Calculated properties

Formula, Symmetry, System, Functional, Static dielectric constant, experimental value
perovskite LaInO₃, -, -, DFT-r2SCAN, 24.6, "static permittivity 23.7 (orthorhombic perovskite, single crystal)"
4H-ZnS, P6₃mc, strained +2.25% in shear between [11̄00] and [112̄0], DFT-PBEsol, 8.9, "unstrained ZnS (phase not stated): static permittivity 8.7 (polycrystal, static (0 Hz))"
Ba₃Sr₄O₇, Immm, -, DFT-r2SCAN, 36.5, -
Ba₂AlNbO₆, Fm3̄m, -1.2% axial strain in the [111] direction, DFT-r2SCAN, 26.5, -
NaLiTiF₆, P312, -, DFT-r2SCAN, 10.0, -
MoSnO4, P213, +3% biaxial strain in the (001) plane, DFT-r2SCAN, 16.6, -
ordered Mg₀.₅Cd₀.₂₅Zn₀.₂₅Te, Cm, +0.75% axial strain in the [010] direction, DFT-PBEsol, 9.6, -
La₆MoO₁₂, R3̄, P = 8 GPa, DFT-r2SCAN, 22.8, -